Crystal & Space group & System & Method & Remark & Highest-frequency Γ mode without LO–TO splitting [cm^-1] & experimental value \\
\hline
reidite (ZrSiO4) & I41/a & -1% biaxial strain in the (100) plane & DFT-PBEsol & without LO-TO splitting & 890 & unstrained ZrSiO4 (I41/a): highest zone-centre phonon 887 cm⁻¹ (298 K, Raman) \\
YSc2N3 & P21/m & - & DFT-PBEsol & without LO-TO splitting & 621 & - \\
Sn2C5Si & P3m1 & - & PET-MAD-S 1.6 (machine-learned potential) & without LO-TO splitting & 1088 & - \\
rhombohedral Fe2BiMnO6 & R3, #146 & - & PET-OMat-S (machine-learned potential) & not the ground state; without LO-TO splitting & 591 & - \\
monoclinic NbTaN & Cm, #8 & - & PET-OMAD-S (machine-learned potential) & without LO-TO splitting & 595 & - \\
tetragonal PbSi4Ge5 & I-4m2, #119 & - & GFN1-xTB (tight binding) & without LO-TO splitting & 317 & - \\
orthorhombic Ag3Co & Cmmm, #65 & - & EAM (force field) & without LO-TO splitting & 220 & - \\
trigonal Hf2SSe3 & P3m1, #156 & ε_biax = +1% in the (0001) plane & MACE-MPA-0+D3(BJ) (machine-learned potential) & without LO-TO splitting & 295 & - \\
cubic InHf3N4 & Pm-3m, #221 & - & MACE-MPA-0 (machine-learned potential) & without LO-TO splitting & 390 & - \\
tetragonal ZrSeN2S & I-4m2, #119 & - & PET-MAD-S 1.6 (machine-learned potential) & without LO-TO splitting & 655 & - \\
MoCoAl4 & R-3m & - & PET-OMat-S (machine-learned potential) & doubtful: it relaxed to a cell whose proportions differ from the given one's by over 8%; without LO-TO splitting & 381 & - \\
hexagonal MoSSe & P-6m2, #187 & +2.25% [11-20]/[1-100] shear strain & SevenNet-0+D3(BJ) (machine-learned potential) & without LO-TO splitting & 435 & MoSSe (Janus 2H-type monolayer, P3m1): highest zone-centre phonon 441 cm⁻¹ (monolayer, 298 K, Raman) \\
rhombohedral In2TeSe & R3m, #160 & - & PBE+D3(BJ) & without LO-TO splitting & 207 & - \\
GaN & - & at a pressure of 4 GPa & DFT-PBEsol & without LO-TO splitting & 695 & GaN (P63mc) at ambient pressure: highest zone-centre phonon 692 cm⁻¹ (300 K, inelastic x-ray scattering) \\
diamond cubic Si & Fd-3m & - & GFN1-xTB (tight binding) & without LO-TO splitting & 440 & highest zone-centre phonon 520 cm⁻¹ (Raman scattering) \\
tetragonal Li4AsH & I41/a, #88 & [001] axis strained by -2.25%, remaining dimensions unchanged & DFT-PBEsol & without LO-TO splitting & 957 & - \\
vacancy-ordered double perovskite Cs2SnCl6 & Fm-3m & - & PET-OMAD-S+D3(BJ) (machine-learned potential) & without LO-TO splitting & 300 & highest zone-centre phonon 308 cm⁻¹ (vacancy-ordered double perovskite, powder, Raman spectroscopy) \\
triclinic Al3Ga3AsP5 & P1, #1 & - & PET-OMat-S (machine-learned potential) & without LO-TO splitting & 427 & - \\
thortveitite-type Mg2As2O7 & C2/m, #12 & -1.6% strain applied along the [100] axis & DFT-PBEsol & without LO-TO splitting & 978 & unstrained Mg2As2O7 (C2/m): highest zone-centre phonon 1006 cm⁻¹ (powder, highest infrared absorption maximum) \\
InScNP & P3m1 & +2.25% biaxial strain in the (0001) plane, other dimensions held & PET-OMAD-S (machine-learned potential) & without LO-TO splitting & 458 & - \\
rhombohedral AlCo8Mo3 & R3m, #160 & - & PET-OMat-S (machine-learned potential) & without LO-TO splitting & 401 & - \\
tetragonal WTeO6 & P4mm, #99 & - & PET-OMAD-S (machine-learned potential) & without LO-TO splitting & 946 & - \\
MgCu2GeTe4 & I-4 & - & PET-OMat-S (machine-learned potential) & without LO-TO splitting & 254 & - \\
B2SbN & P-4m2 & - & DFT-PBEsol & without LO-TO splitting & 798 & - \\